As measured, MoSi2 (I4/mmm) has a work function of 4.73 eV. DFT-LDA predicts that the β-MoSi2 (0001) surface (space group P6222, no. 180) (6.6 Å thick film) has a work function of 4.42 eV.
DFT (PBE) gives the tetragonal As4Mo5 (110) surface (space group I4/m, no. 87) (6.8 Å thick film) a surface energy of 1.05 J/m².
PET-OMAD-S (machine-learned potential) gives Bi substituting for Te in Cd3Se2Te (space group P-3m1) (1 in 4) a substitution energy of 0.93 eV.
DFT (PBE) predicts that the orthorhombic BiF2N2V (010) surface (space group Cmmm, no. 65) (3.8 Å thick film) has a surface energy of 0.24 J/m².
PET-OMat-S (machine-learned potential) gives rhombohedral CdMgS5Zn3 (space group R3m, no. 160) a formation energy of -0.88 eV per atom.
DFT-LDA gives a neutral niobium monovacancy (V_Nb) in triclinic I2NbO (space group P1, no. 1) (32-atom host supercell, chemical potentials taken from the elemental phases) (remark: doubtful: it includes the strain energy of another functional's geometry) a formation energy of 6.16 eV.
DFT (PBE) predicts that rhombohedral Pd4S7Te (space group R3, no. 146) has a volume of 18.7 Å³ per atom.
DFT (PBE) gives the tetragonal IrO4Ti (100) surface (space group I-4m2, no. 119) (3.9 Å thick film) a surface energy of 0.53 J/m².
DFT (PBE) predicts that a neutral germanium monovacancy (V_Ge) (site 7 of 11) in monoclinic CGe11Si4 (space group Pm, no. 6) (32-atom supercell) has a mean outward shift of the defect site's first shell of neighbours of 0.291 Å and a largest shift of a host atom of 0.757 Å.
MACE-MPA-0+D3(BJ) (machine-learned potential) predicts that a neutral lithium interstitial (Li_i) in rhombohedral LiNaNb2O6 (space group R3, no. 146) (40-atom host supercell, chemical potentials taken from the elemental phases) has a formation energy of -1.97 eV.
When bulk PbS (Fm-3m) is measured, the band gap is 0.41 eV (powder, diffuse reflectance). HSE06@PBE predicts that the (001) surface plane of galena (PbS) (14.8 Å thick film) has a calculated band gap of 1.23 eV.
DFT (PBEsol) predicts that the rhombohedral Al4As3InP2 (11-20) surface (space group R3m, no. 160) (6.0 Å thick film) has an electron affinity of 5.06 eV.